{"formula": "SbB2N3", "sg": "P63/mmc", "xc": "rev-vdW-DF2", "ΔEf [eV/atom]": 0.51}
{"formula": "zincblende SnGe", "xc": "GFN1-xTB (tight binding)", "relative energy vs. the R-3m polymorph [meV per atom]": -67.95}
{"formula": "NaVP2S7", "sg": "C2", "xc": "PET-OMat-S (machine-learned potential)", "average volume per atom [Å³/atom]": 26.4}
{"formula": "Ta3Nb2N5", "sg": "Cm", "xc": "SCAN", "density of states within about 0.2 eV of the Fermi energy [states/eV per atom]": 0.044}
{"formula": "α-PbO2-type SnO2", "sg": "Pbcn", "xc": "PBEsol", "relative energy (rutile phase = 0) [meV per atom]": 14.21}
{"formula": "GaAlN2", "sg": "Pm", "case": "-2.4% (010) biaxial strain", "xc": "HSE06@PBE", "calculated direct band gap [eV]": 4.469}
{"formula": "TiMoRu3Ni3", "sg": "P4mm", "xc": "MACE-MPA-0 (machine-learned potential)", "lowest Γ-point phonon frequency excluding acoustic modes (imaginary reported as negative) [cm-1]": 109.3}
{"formula": "CdInAlO4", "sg": "R3m", "xc": "WC", "remark": "doubtful", "harmonic mean of the directional hole effective masses [m_0]": 2.676}
{"formula": "Ba2N", "sg": "R-3m", "xc": "PBEsol", "density of states within about 0.2 eV of the Fermi energy [states/eV per atom]": 0.665, "avg. Fermi velocity vF [10⁵ m/s]": 2.779, "direction-averaged Drude plasma frequency [eV]": 2.209, "basal-plane Drude plasma energy ħω_p [eV]": 2.601, "c-axis Drude plasma frequency [eV]": 1.055, "ρ0λ averaged over transport directions [10⁻¹⁶ Ω m²]": 29.97}
{"formula": "NiAs-type AlAs", "sg": "P63/mmc", "xc": "PBE+D3(BJ)", "bulk modulus B [GPa]": 91, "measured": "bulk modulus 73 GPa (NiAs type, high-pressure phase, extrapolated to zero pressure, EDXD)"}
{"formula": "W3MoS8", "sg": "P-6m2", "case": "-4.5% (0001) biaxial strain", "xc": "PBE+D3(BJ)", "cell parameter a [angstrom]": 3.010, "unit cell dimension c [angstrom]": 24.61, "density [g/cc]": 7.776, "mean distance to the closest neighbouring atom [angstrom]": 2.380, "minimum first-shell distance around W [angstrom]": 2.383, "longest W–neighbour distance in the first coordination sphere [angstrom]": 2.383}
{"formula": "WMo3O12", "sg": "Pm", "xc": "HSE06@PBE", "calculated VBM–CBM gap [eV]": 3.01}
{"formula": "Ca2SbPO6", "sg": "Fm-3m", "xc": "optB86b-vdW", "remark": "doubtful: it includes the strain energy of another functional's geometry", "ΔEf [eV/atom]": -2.27}
{"formula": "vacancy-ordered double perovskite potassium hexachlorotitanate(IV)", "case": "under uniaxial strain of +0.8% in the [110] direction", "xc": "r²SCAN", "calculated VBM–CBM gap [eV]": 2.39}
{"formula": "hexagonal close-packed rhenium", "case": "+3% (11-20) biaxial strain", "xc": "PBE", "density of states within about 0.2 eV of the Fermi energy [states/eV per atom]": 0.856, "ΔE vs. the undeformed cell [meV per atom]": 53.76, "⟨σ∥⟩ (tension positive) [GPa]": 18.37}
{"formula": "W5S6Se4", "sg": "Cm", "case": "-1.6% (001) biaxial strain", "xc": "r2SCAN+D3(BJ)", "cell parameter a [angstrom]": 15.56, "unit-cell parameter b [angstrom]": 3.172, "unit cell dimension c [angstrom]": 11.34, "density [g/cc]": 8.478, "mean distance to the closest neighbouring atom [angstrom]": 2.431, "minimum first-shell distance around W [angstrom]": 2.397}
{"formula": "PtNi3", "sg": "Pm-3m", "case": "on the lattice of MnNi3", "xc": "r²SCAN", "density of states within about 0.2 eV of the Fermi energy [states/eV per atom]": 1.143, "near-EF spin polarization [%]": -73.48, "maximum site-projected spin moment [Bohr magnetons]": 0.831}
{"formula": "trigermanium tetranitride (Ge3N4)", "sg": "I-43d", "xc": "PBE", "calculated VBM–CBM gap [eV]": 1.60}
{"formula": "Hf2TiGeO8", "sg": "P2/m", "xc": "r²SCAN", "calculated VBM–CBM gap [eV]": 2.59}
{"formula": "GST-124 (GeSb2Te4)", "sg": "R-3m", "case": "under uniaxial strain of -1.5% in the [1-100] direction", "xc": "PBEsol", "unit cell dimension c [angstrom]": 39.01, "density [g/cc]": 6.819, "mean distance to the closest neighbouring atom [angstrom]": 2.963, "minimum first-shell distance around Te [angstrom]": 2.925, "longest Te–neighbour distance in the first coordination sphere [angstrom]": 3.244, "average lateral strain [%]": 0.547, "measured": "unstrained GeSb2Te4 (stable, layered, R-3m): a = 4.24, c = 41.125 Å, density 6.467 g/cm³ (calculated from lattice parameters)"}
{"formula": "FeNi2", "sg": "Fd-3m", "xc": "AM05", "net magnetization [μ_B/atom]": 1.35, "measured": "FeNi2 (alloy, Fm-3m): saturation moment per atom 1.444 μB (2 K, SQUID)"}
{"formula": "WMoS4", "sg": "P-6m2", "case": "+2.4% (0001) biaxial strain", "xc": "PBE+D3(BJ)", "lowest Γ-point phonon frequency excluding acoustic modes (imaginary reported as negative) [cm-1]": 31.31}
{"formula": "CdTeMoO6", "sg": "P-421m", "case": "+2.4% biaxial strain in the (001) plane", "xc": "PBE+D3(BJ)", "lowest Γ-point phonon frequency excluding acoustic modes (imaginary reported as negative) [cm-1]": 18.84, "mean high-frequency relative permittivity": 4.799, "isotropically averaged refractive index n(λ → ∞)": 2.191, "birefringence Δn (ne − no)": -0.242, "measured": "unstrained CdTeMoO6 (P-421m): size of the birefringence 0.2868 (at 514 nm, optically negative, ordinary less extraordinary index)"}
{"formula": "Mg5CdO6", "sg": "C2/m", "xc": "PBEsol", "remark": "doubtful", "harmonic mean of the directional hole effective masses [m_0]": 3.003}